Calculated properties

Crystal  Space group  experiment  Method  Remark  Result
MgSnPBi  I212121  -  r²SCAN  -  theoretical density 5.243 g/cm³; mean nearest-neighbour (NN) spacing 2.642 Å; cell parameter a 6.071 Å; cell length b 6.376 Å; c-axis length 12.54 Å; average of the 4 shortest interatomic distances from the Bi site 2.867 Å
W3Mo  Cmmm  -  r²SCAN  -  theoretical density 16.96 g/cm³; mean nearest-neighbour (NN) spacing 2.735 Å; cell parameter a 3.160 Å; cell length b 4.489 Å; c-axis length 8.938 Å; average of the 14 shortest interatomic distances from the Mo site 2.921 Å
SrAgI6  P-1  -  PBEsol  -  theoretical density 4.665 g/cm³; mean nearest-neighbour (NN) spacing 2.863 Å; cell parameter a 4.848 Å; cell length b 8.184 Å; c-axis length 8.680 Å; average distance from I to the nearest atom 2.809 Å
NaIr2  Fd-3m  -  r²SCAN  -  theoretical density 13.40 g/cm³; mean nearest-neighbour (NN) spacing 2.764 Å; cell parameter a 7.392 Å; average of the 6 shortest interatomic distances from the Ir site 2.613 Å
La2Ag3Ga  Cm  -  r²SCAN  -  theoretical density 7.736 g/cm³; mean nearest-neighbour (NN) spacing 2.876 Å; cell parameter a 10.91 Å; cell length b 4.716 Å; c-axis length 7.496 Å; β (conventional cell) 131.7 degrees
SrAs3  C2/m  a = 9.605, b = 7.665, c = 5.873 Å (X-ray diffraction, on the paper's own axes)  r²SCAN  -  theoretical density 4.991 g/cm³; mean nearest-neighbour (NN) spacing 2.621 Å; cell parameter a 11.82 Å; cell length b 7.904 Å; c-axis length 4.843 Å; β (conventional cell) 113.3 degrees
Y2Hf2O7  C2/m  -  HSE06  -  theoretical density 6.075 g/cm³; mean nearest-neighbour (NN) spacing 2.006 Å; cell parameter a 6.830 Å; cell length b 9.511 Å; c-axis length 5.529 Å; β (conventional cell) 100.1 degrees
Ag2HgGeS4  I-42m  Ag2HgGeS4 (orthorhombic): density = 5.629 g/cm³ (X-ray density)  r²SCAN  -  theoretical density 5.533 g/cm³; mean nearest-neighbour (NN) spacing 2.357 Å; cell parameter a 5.629 Å; c-axis length 11.69 Å; average of the 4 shortest interatomic distances from the S site 2.476 Å
MgZnCd2S2Se2  Pm  -  r²SCAN  -  theoretical density 4.491 g/cm³; mean nearest-neighbour (NN) spacing 2.467 Å; cell parameter a 7.139 Å; cell length b 4.110 Å; c-axis length 7.173 Å; β (conventional cell) 109.5 degrees
Ag3Pd  I4/mmm  -  r²SCAN  -  theoretical density 10.76 g/cm³; mean nearest-neighbour (NN) spacing 2.851 Å; cell parameter a 4.084 Å; c-axis length 7.959 Å; average of the 12 shortest interatomic distances from the Pd site 2.863 Å
Ga7P3AsSb3  R3m  -  r²SCAN  -  theoretical density 5.011 g/cm³; mean nearest-neighbour (NN) spacing 2.449 Å; cell parameter a 4.087 Å; c-axis length 70.17 Å; average of the 4 shortest interatomic distances from the Ga site 2.507 Å
AlHfIr2  Fm-3m  -  PBEsol  -  theoretical density 15.81 g/cm³; mean nearest-neighbour (NN) spacing 2.720 Å; cell parameter a 6.281 Å; average of the 8 shortest interatomic distances from the Al site 2.720 Å
Zr3RhZn3Ge2  P-62m  -  r²SCAN  -  theoretical density 7.776 g/cm³; mean nearest-neighbour (NN) spacing 2.607 Å; cell parameter a 6.608 Å; c-axis length 4.054 Å; average of the 12 shortest interatomic distances from the Zn site 2.862 Å
AgCs2GaF6  P-3m1  -  r²SCAN  -  theoretical density 4.538 g/cm³; mean nearest-neighbour (NN) spacing 2.202 Å; cell parameter a 6.256 Å; c-axis length 6.017 Å; average of the 9 shortest interatomic distances from the Cs site 3.137 Å
Nb2Mo5W  I4/mmm  -  r²SCAN  -  theoretical density 10.90 g/cm³; mean nearest-neighbour (NN) spacing 2.759 Å; cell parameter a 6.374 Å; c-axis length 6.370 Å; average distance between W and its 8 nearest neighbours 2.759 Å; average distance between Mo and its 8 nearest neighbours 2.759 Å
Sb3AsO4F4  P1  -  rVV10  -  theoretical density 4.783 g/cm³; mean nearest-neighbour (NN) spacing 1.967 Å; cell parameter a 5.839 Å; cell length b 6.003 Å; c-axis length 6.548 Å; average distance between As and its 3 nearest neighbours 1.846 Å
Ta2CrMn2Re  C2/m  -  r²SCAN  doubtful  theoretical density 13.57 g/cm³; mean nearest-neighbour (NN) spacing 2.588 Å; cell parameter a 8.429 Å; cell length b 5.013 Å; c-axis length 4.914 Å; β (conventional cell) 123.2 degrees
CaAgAs  F-43m  -  r²SCAN  -  theoretical density 5.312 g/cm³; mean nearest-neighbour (NN) spacing 2.828 Å; cell parameter a 6.532 Å; average of the 4 shortest interatomic distances from the As site 2.828 Å
PbSi2  P2/m  -  r²SCAN  -  theoretical density 5.597 g/cm³; mean nearest-neighbour (NN) spacing 2.463 Å; cell parameter a 7.296 Å; cell length b 4.193 Å; c-axis length 10.22 Å; β (conventional cell) 91.75 degrees
Ga3Al2N4Sb  Cm  -  r²SCAN  -  theoretical density 5.473 g/cm³; mean nearest-neighbour (NN) spacing 2.012 Å; cell parameter a 11.15 Å; cell length b 3.319 Å; c-axis length 8.348 Å; β (conventional cell) 120.0 degrees
Hg5MgS4Te2  P3m1  -  PBEsol  -  theoretical density 7.042 g/cm³; mean nearest-neighbour (NN) spacing 2.587 Å; cell parameter a 4.282 Å; c-axis length 20.95 Å; average of the 4 shortest interatomic distances from the Hg site 2.652 Å
Sn3BiSbSe6  P312  -  r²SCAN  -  theoretical density 5.964 g/cm³; mean nearest-neighbour (NN) spacing 2.946 Å; cell parameter a 7.122 Å; c-axis length 7.357 Å; average distance between Sb and its 6 nearest neighbours 2.913 Å; average distance between Bi and its 6 nearest neighbours 2.956 Å
HfZrW2V4Ge4  I4mm  -  r²SCAN  -  theoretical density 10.16 g/cm³; mean nearest-neighbour (NN) spacing 2.588 Å; cell parameter a 5.094 Å; c-axis length 14.25 Å; average of the 5 shortest interatomic distances from the W site 2.672 Å
P2SSe2  C2/m  -  r2SCAN+D3(BJ)  -  theoretical density 3.797 g/cm³; mean nearest-neighbour (NN) spacing 2.250 Å; cell parameter a 13.59 Å; cell length b 3.502 Å; c-axis length 9.275 Å; β (conventional cell) 93.27 degrees